- AlB2-type MgB2 (space group P6/mmm, hexagonal), uniaxially strained by +1.6% along [0001]: DFT (r2SCAN) ρ_0λ within the basal plane 8.538 10⁻¹⁶ Ω m², (ρλ)_c 12.08 10⁻¹⁶ Ω m², energy relative to the unstrained structure 1.994 meV/atom, σ (uniaxial, tension positive) 4.033 GPa
- YB2 (space group I4/mmm, tetragonal): r2SCAN+rVV10 density of states N(E) averaged over approximately E_F ± 0.2 eV 0.546 states/eV per atom, average Fermi velocity 5.356 10⁵ m/s
- rutile MgF2, external pressure of 6 GPa: DFT-PBE volume 11 Å3/atom [measured: MgF2 (P42/mnm) at ambient pressure: volume 10.73 Å³/atom (diffraction)]
- half-Heusler ScNiSb (space group F-43m), -1.2% uniaxial strain along [001]: hybrid DFT (HSE06) calculated minimum vertical band gap 1.654 eV